At the r2SCAN+rVV10 level, Ca2TaON2 (space group P-3m1, trigonal) shows a calculated bandgap energy of 0.00 eV.
At the hybrid DFT (HSE06) level, CsRbCu2Se2 (space group P2_1/m, monoclinic) shows a calculated bandgap energy of 2.62 eV.
According to hybrid DFT (HSE06), YSn4O(PO4)3 (space group P6_3, hexagonal) has a calculated bandgap energy of 4.38 eV.
At the hybrid DFT (HSE06) level, RbBaIrH6 (space group R-3m) shows a calculated bandgap energy of 4.36 eV.
According to DD-r2SCANH with spin-orbit coupling, NaLiZnBr4 (space group Pc, monoclinic) has a calculated bandgap energy of 6.81 eV.
According to hybrid DFT (HSE06), KHoTi2O6 (space group Pmc2_1, orthorhombic) (remark: 4f levels left out) has a calculated bandgap energy of 4.21 eV.
At the hybrid DFT (HSE06) level, Janus SnSeS (space group P3m1, trigonal) shows a calculated bandgap energy of 1.62 eV. In experiments on SnSeS (alloy, P-3m1), the band gap is 1.59 eV (nanostructure, diffuse reflectance).
At the evGW0 level, Ca5P8 (space group C2/m, monoclinic) shows a calculated bandgap energy of 2.30 eV.
According to r2SCAN+rVV10, palladium diarsenide (space group P-1, triclinic) has a calculated bandgap energy of 0.00 eV.
At the hybrid DFT (HSE06) level, PbLaGaS4 (space group P2_1, monoclinic) shows a calculated bandgap energy of 3.19 eV.
According to hybrid DFT (HSE06), Cs2SnGeBr6 (space group P21/m) has a calculated bandgap energy of 3.95 eV. Experiment gives Cs2SnGeBr6 (alloy, Pm-3m) a band gap of 1.9 eV (diffuse reflectance).
According to r2SCAN+rVV10, Li2HgBr2 (space group I4/mmm, tetragonal) has a calculated bandgap energy of 2.86 eV.